Computed values

| Compound | Space group | Functional | Volume [Å³ per atom] | lab value |
|---|---|---|---|---|
| Rh2Sn | Pnma | r2SCAN meta-GGA | 16 | volume 15.94 Å³/atom (diffraction) |